Cd₅SSeTe₃ in R3m (+1.6% [0001] uniaxial strain, lateral dimensions fixed) was studied in LDA, where its calculated band gap equals 0.00 eV. Within evGW0@r2SCAN, PbAsO₂I in Cmcm is found to have a calculated band gap of 2.98 eV. ZrPdAl in P6₃/mmc (using the ZrNiAl cell parameters) was studied in r2SCAN, where its calculated band gap equals 0.00 eV. Pb₂HfTiO₆ in R3 was studied in B3LYP, where its calculated band gap equals 3.82 eV. SrSF in C2/m was studied in SOGGA, where its calculated band gap equals 2.65 eV. AuCd-type MoIr was studied in HSE06, where its calculated band gap equals 0.00 eV. Experimentally, MoIr (Pmma) has a band gap of 0 eV (a metal, no gap). LiInS₂ in R3̄m was studied in HSE06, where its calculated band gap equals 2.67 eV. When LiInS2 (orthorhombic wurtzite-type (beta-NaFeO2 type), Pna21) is measured, the band gap is 3.57 eV (single crystal, 300 K, optical absorption edge). BaSrMg₄Ag₆ in P6/mmm was studied in HSE06, where its calculated band gap equals 0.00 eV.